Computed values

rhombohedral Sc4Ag2MgAl (No. 166), +2.25% strain applied along the [11-20] axis
functional: DFT-PBEsol
atomic volume: 20.3 Å³ per atom

tetragonal Pt6GaGe (No. 121), -1.6% biaxial strain parallel to (001)
functional: PET-OMat-S (machine-learned potential)
atomic volume: 15.3 Å³ per atom

C3H6CrN2O6 (P21/m), at 2 GPa
functional: r2SCAN+rVV10
atomic volume: 9.0 Å³ per atom

orthorhombic TaRhCoPt (No. 47), +0.5% strain applied along the [001] axis
functional: DFT-PBEsol
atomic volume: 13.8 Å³ per atom

SiF4 (I-43m)
functional: rVV10
remark: doubtful: two programs disagree under rVV10
atomic volume: 14.7 Å³ per atom
experimental value: volume = 15.83 Å³/atom (diffraction)

orthorhombic Sc8AsPBi6 (No. 71), +0.5% biaxial strain parallel to (100)
functional: DFT (r2SCAN)
atomic volume: 25.4 Å³ per atom

SnTi3C2Se2 (P3m1)
functional: SevenNet-0 (machine-learned potential)
atomic volume: 15.4 Å³ per atom

tetragonal La5Cd2Sn (No. 140), -2.4% biaxial strain parallel to (001)
functional: PET-OMat-S (machine-learned potential)
atomic volume: 32.0 Å³ per atom

HfGaIr2 (Fm-3m)
functional: CHGNet 0.3.0 (machine-learned potential)
atomic volume: 16.0 Å³ per atom

trigonal CaBeSbH (No. 156)
functional: DFT (r2SCAN)
atomic volume: 17.4 Å³ per atom

monoclinic Hf3Si3N8 (No. 5)
functional: DFT (r2SCAN)
atomic volume: 11.6 Å³ per atom

wurtzite-derived Mg2PN3, +0.75% strain applied along the [001] axis
functional: DFT-PBEsol
atomic volume: 10.8 Å³ per atom
experimental value: unstrained Mg2PN3 (Cmc21): volume = 10.87 Å³/atom (diffraction)

orthorhombic La3Ni2Sn7 (No. 65), -0.8% strain applied along the [010] axis
functional: DFT-PBEsol
atomic volume: 23.9 Å³ per atom

orthorhombic YInPb2O7 (No. 74)
functional: PET-OMat-S (machine-learned potential)
atomic volume: 14.0 Å³ per atom

monoclinic TiSi2O6 (No. 5), +1.2% strain applied along the [010] axis
functional: DFT (LDA)
atomic volume: 13.9 Å³ per atom

triclinic InGa4AsPSb3 (No. 1)
functional: MACE-MPA-0 (machine-learned potential)
atomic volume: 27.6 Å³ per atom